Calculations on the (010) surface of SnGeN2 (Ima2) (3.9 Å film) with DFT-LDA yield a calculated energy band gap of 1.0 eV.
Calculations on ordered In0.25Ga0.75Sb(11-20) surface (R3m, #160) (thickness t = 8.9 Å) with DFT-LDA yield a calculated energy band gap of 0.6 eV. As measured, bulk In0.25Ga0.75Sb (alloy, F-43m) has a band gap of 0.5 eV (polycrystal, 300 K, electrical and optical).
Calculations on MoWS4 (Cm) with HSE06@PBE yield a calculated energy band gap of 1.3 eV. Experimentally, MoWS4 (alloy, P63/mmc) has a band gap of 1.4 eV (photoluminescence at ambient conditions).
With rev-vdW-DF2, we obtain for WMoReS6 (Cm, #8) a calculated energy band gap of 0.0 eV.
Calculations on a two-dimensional crystal of AgCuI2 (P2_1/m, #11) (1L) with HSEsol yield a calculated energy band gap of 3.0 eV.
Calculations on In3Ga2P3As2 (Cm, #8) with DFT (PBEsol) yield a calculated energy band gap of 0.4 eV.
Calculations on MgPb4SnSe5S (Pm) with GLLB-SC yield a calculated energy band gap of 0.6 eV.
Calculations on CoCuAl3(11-20) surface (P3m1, #156) (thickness t = 6.1 Å) with DFT-LDA yield a calculated energy band gap of 0.0 eV.